Computed values

compound  symmetry  system  method  remark  result  experiment
zinc-blende GaSb  -  under uniaxial strain of +3% in the [001] direction  DFT-PBEsol  -  volume per atom 28.8 Å³/atom  -
Cs4ClF3  Pm-3m  -  DFT (LDA)  -  hole effective mass (harmonic mean over directions) 1.216 m0  -
O3-NaScO2  R-3m  +2% biaxial strain in the (0001) plane  GW (G0W0@PBE)  -  calculated E_g^dir 6.690 eV  -
LiF  Fm-3m, #225  -  HSE06@PBE  -  calculated E_gap 11.43 eV  band gap 13.6 eV (NaCl structure)
AlRhCu6  P-6m2  -  DFT-r2SCAN  -  volume per atom 12.1 Å³/atom  -
B1 CdS  -  -  PET-OMat-S (machine-learned potential)  -  volume per atom 20.9 Å³/atom  CdS (F-43m): volume 24.81 Å³/atom (diffraction)
ordered AlP0.5Sb0.5  P3m1, #156  -  r2SCAN+D4  -  calculated E_gap 0.73 eV  -
LiAg2Al  Fm-3m, #225  -  PET-OMAD-S (machine-learned potential)  without LO-TO splitting  maximum zone-center phonon frequency (no LO-TO splitting) 366 cm^-1  -
Pd  Fm-3m, #225  -2% biaxial strain parallel to (001)  GFN1-xTB (tight binding)  -  E(ε) − E(0) -0.207 meV per atom; average in-plane normal stress (+ tensile, − compressive) -0.634 GPa  -
Ti2CSn MAX phase  P6_3/mmc, #194  under uniaxial strain of -2% in the [0001] direction  DFT-PBEsol  -  electronic DOS in a window of about ±0.2 eV centered on the Fermi energy 0.436 states/eV per atom; E(ε) − E(0) 4.678 meV per atom; uniaxial tensile stress (negative in compression) -5.138 GPa  -
BeHgS2  P-4m2, #115  -  DFT-PBEsol  doubtful  static relative permittivity 15.5  -
fcc Cu  -  biaxially strained by +1.6% in the (001) plane, cell otherwise fixed  DFT-PBEsol  -  electronic DOS in a window of about ±0.2 eV centered on the Fermi energy 0.304 states/eV per atom; average Fermi velocity 10.78 10⁵ m/s; polarization-averaged intraband plasma energy 8.964 eV; ab-plane unscreened plasma frequency 8.972 eV; unscreened plasma frequency along c 8.948 eV; ρ × λ (directional average) 6.657 10⁻¹⁶ Ω m²  unstrained Cu (Fm-3m): plasma energy 8.88 eV (Drude fit to measured dielectric function), plasma energy 8.7 eV (Drude fit with constant interband permittivity), plasma energy 9.3 eV (optical constants)
Ru2GeHf  P4/mmm, #123  -  DFT-PBEsol  -  C33 397.9 GPa; C44 50.11 GPa; polarization-averaged intraband plasma energy 3.266 eV; ab-plane unscreened plasma frequency 3.773 eV; unscreened plasma frequency along c 1.879 eV; ρ × λ (directional average) 26.82 10⁻¹⁶ Ω m²  -
AlB2-type NbB2  -  -  DFT-PBEsol  -  C13 196.6 GPa; C33 463.6 GPa; C44 235.2 GPa; Poisson's ratio from the Hill-averaged bulk and shear moduli 0.210; longitudinal sound speed in the polycrystalline material 9.217 km s⁻¹; polycrystalline shear wave velocity 5.583 km s⁻¹  -
HfSiC2  R3m, #160  -  MACE-MPA-0 (machine-learned potential)  -  volume per atom 13.5 Å³/atom  -
WMoCuAl5  P4/mmm, #123  -  revPBE  doubtful: it includes the strain energy of another functional's geometry  E_f -0.18 eV per atom  -
2H-SiC  P6_3mc, #186  +3% biaxial strain parallel to (0001)  HSE06@PBE  -  calculated E_g^dir 4.633 eV  unstrained SiC (3C, F-43m): smallest direct gap 6.0 eV (298 K)
zinc-blende HgSe  F-43m  at 4 GPa  DFT-PBEsol  -  volume per atom 27.2 Å³/atom  HgSe (F-43m) at ambient pressure: volume 27.98 Å³/atom (diffraction)
white tin (Sn)  -  +2% biaxial strain parallel to (001)  PBE+D3(BJ)  -  electronic DOS in a window of about ±0.2 eV centered on the Fermi energy 0.493 states/eV per atom; average Fermi velocity 12.52 10⁵ m/s; E(ε) − E(0) 7.692 meV per atom; average in-plane normal stress (+ tensile, − compressive) 2.179 GPa  -
Na2HgO2  I4/mmm, #139  -1.5% biaxial strain parallel to (001)  PBE+D3  -  volume per atom 15.5 Å³/atom  unstrained Na2HgO2 (I4/mmm): volume 15.58 Å³/atom (diffraction)
WTaCSi  P3m1  -  DFT-PBEsol  -  C13 186.7 GPa; C33 489.8 GPa; C44 187.1 GPa; polarization-averaged intraband plasma energy 4.076 eV; ab-plane unscreened plasma frequency 3.970 eV; unscreened plasma frequency along c 4.278 eV  -
B2NP  P3m1, #156  -  PET-OMat-S (machine-learned potential)  -  E_f -0.28 eV per atom  -
zinc-blende ZnSe  F-43m, #216  -  DFT (LDA)  without LO-TO splitting  maximum zone-center phonon frequency (no LO-TO splitting) 219 cm^-1  highest zone-centre phonon 205 cm⁻¹ (zinc blende, powder, 300 K, Raman scattering)
marcasite FeS2  Pnnm, #58  under uniaxial strain of +3% in the [001] direction  DFT-HSE06  -  calculated E_gap 2.22 eV  -